Simulation summary

SrCuHf7O16 (P1)
functional: PBE0
calculated least direct gap: 4.68 eV
density: 8.83 g/cm³
energy above competing phases: 53 meV/atom

B1 MgO
functional: HSE06+D3
calculated least direct gap: 6.96 eV
density: 3.74 g/cm³
expt.: band gap = 7.8 eV (magnesia), density = 3.58 g/cm³ (periclase, 298 K)

spinel Mg₂GeO₄
functional: hybrid DFT (HSE06)
calculated least direct gap: 5.22 eV
expt.: Mg2GeO4 (spinel, Fd-3m): optical gap = 5.1 eV (film, spectroscopic ellipsometry)

rhombohedral Zn₅Se₄S (R3m)
functional: hybrid DFT (HSE06)
calculated least direct gap: 2.51 eV
expt.: ZnS0.2Se0.8 (P63mc): band gap = 2.84 eV (nanostructure, UV-vis absorption edge)

FeO (I4/mmm)
functional: r²SCAN+U
calculated least direct gap: 2.14 eV

PrB2O4Cl (P-1)
functional: hybrid DFT (HSE06)
remark: 4f levels left out
calculated least direct gap: 6.59 eV

rhombohedral KNbO3 (R3m)
functional: hybrid DFT (HSE06)
calculated least direct gap: 4.50 eV

cubic AlBaNaH₆ (F4̄3m)
functional: hybrid DFT (HSE06)
calculated least direct gap: 3.93 eV

rhombohedral BiLiTe₂ (R3̄m)
functional: hybrid DFT (HSE06)
calculated least direct gap: 1.61 eV
calculated band gap with spin-orbit coupling: 0.46 eV

wurtzite MgTe (P6₃mc)
functional: hybrid DFT (HSE06)
calculated least direct gap: 3.38 eV
expt.: band gap = 3.49 eV (β, wurtzite, direct)

monoclinic CuCaAs₂O₇ (P2₁/c)
functional: DFT (r2SCAN)
calculated least direct gap: 1.78 eV

monoclinic Ga₃YN₄ (Cm)
functional: hybrid DFT (HSE06)
calculated least direct gap: 2.81 eV
calculated band gap with spin-orbit coupling: 2.51 eV